Computed values

Q: What does rev-vdW-DF2 give for Ge8SSe3Te4 (Pm) (+1.6% uniaxial strain along [010])?
A: The conduction-band effective mass is 0.33 m_0.

Q: What does r²SCAN give for a 2D slab of BiSbS$_{3}$?
A: The conduction-band effective mass is 0.21 m_0.

Task: estimate the PBEsol result for Mg2Ge2N3Cl3 (R3) (+3.6% biaxial strain in the (10-10) plane).
Answer: conduction-band effective mass 0.35 m_0

Q: What does GFN1-xTB (tight binding) give for GeSi$_{4}$C$_{5}$ (Cm) (at 4 gigapascals)?
A: The conduction-band effective mass is 0.41 m_0.

Q: What does r²SCAN give for HfGeSi$_{2}$O$_{8}$ (C2/m)?
A: The conduction-band effective mass is 0.45 m_0.

Task: estimate the LDA result for a 2D slab of SnGeSb$_{4}$Te$_{8}$ (both in-plane lattice constants changed by +2%).
Answer: conduction-band effective mass 0.10 m_0

Task: estimate the r²SCAN result for TiFeTe (F-43m).
Answer: conduction-band effective mass 0.68 m_0

Q: What does r²SCAN give for MgGeO$_{2}$ (P4/nmm)?
A: The conduction-band effective mass is 0.52 m_0.

Task: estimate the RPBE result for BaSr$_{2}$P$_{2}$O$_{8}$ (R-3m).
Answer: conduction-band effective mass 0.43 m_0

Task: estimate the PBE result for defect chalcopyrite CdGa$_{2}$Se$_{4}$.
Answer: conduction-band effective mass 0.14 m_0
In experiments on CdGa2Se4 (I-4), the electron mass is 0.14 m_e (single crystal, 13 K, analysis of measured exciton spectra).

Q: What does PBEsol give for W$_{3}$MoO$_{12}$ (Pmm2) ((001) plane strained biaxially by -1.5%) (remark: doubtful)?
A: The conduction-band effective mass is 0.23 m_0.

Task: estimate the GLLB-SC result for a 2D slab of GeSb$_{2}$Se$_{2}$Te$_{2}$ (both in-plane lattice constants changed by +1.2%).
Answer: conduction-band effective mass 0.15 m_0

Task: estimate the LDA result for Al$_{8}$AsPSb$_{6}$ (Amm2).
Answer: conduction-band effective mass 0.16 m_0

Q: What does AM05 give for SrCaTi$_{2}$O$_{6}$ (I-42m) ((001) plane strained biaxially by -3.6%) (remark: doubtful)?
A: The conduction-band effective mass is 0.92 m_0.

Q: What does r²SCAN give for ScGa$_{2}$AlN$_{4}$ (P3m1)?
A: The conduction-band effective mass is 0.24 m_0.

Task: estimate the r²SCAN+D3(BJ) result for Na4SeSO8 (F222) (-1.2% uniaxial strain along [100]).
Answer: conduction-band effective mass 0.65 m_0